Simulation summary

At the PBE+D3(BJ) level, trigonal NbReSe₂Te₂ [P3m1, #156] shows a density of 8.577 g/cm³, a mean distance to the nearest neighbour of 2.618 Å, a lattice constant a of 3.485 Å, a lattice constant c of 12.74 Å and a mean distance from the Re site to its 6 nearest neighbours of 2.614 Å.
At the DFT-PBEsol level, In3AlO6 [R3] (+1% biaxial strain in the (11-20) plane) shows an electron effective mass of 0.20 electron masses.
According to DFT-PBEsol, monoclinic ReTcB₄ [C2/m, #12] (-1.5% biaxial strain parallel to (001)) has a volume of 9 Å³ per atom.
At the DFT-PBE level, trigonal TiWN [P31m, #157] (+2.4% biaxial strain parallel to (0001)) shows a strain normal to the (0001) plane of -1.815 %.
At the DFT-HSE06 level, rhombohedral MoSnN₂ [R3̄m, #166] (under 7.5 GPa) shows a computed band gap of 0.0 eV.
According to r2SCAN+SOC, rhombohedral Sc₄IrCuZn₂ [R3̄m, #166] (in the unit cell of Lu₄IrCuZn₂) has a density of states within about 0.2 eV of the Fermi level of 0.532 states/eV per atom.
Measurements on MoGe2 (Pnma) find a = 6.343, b = 3.451, c = 8.582 Å (diffraction, on the paper's own axes). Measurements on unstrained MoGe2 (β, MoSi2 type, I4/mmm) find a density of 8.91 g/cm³ (calculated from X-ray cell). At the DFT-r2SCAN level, alpha-molybdenum digermanide ([001] axis strained uniaxially by +3%) shows a lattice constant a of 6.315 Å, a lattice constant b of 3.436 Å, a lattice constant c of 8.836 Å, a density of 8.357 g/cm³, a mean distance to the nearest neighbour of 2.612 Å and a shortest distance from Ge to its first shell of neighbours of 2.547 Å.
At the DFT-PBEsol level, NaPbAs [P4/nmm] shows a density of 5.700 g/cm³, a mean distance to the nearest neighbour of 2.939 Å and a mean distance from the Pb site to its 4 nearest neighbours of 2.997 Å.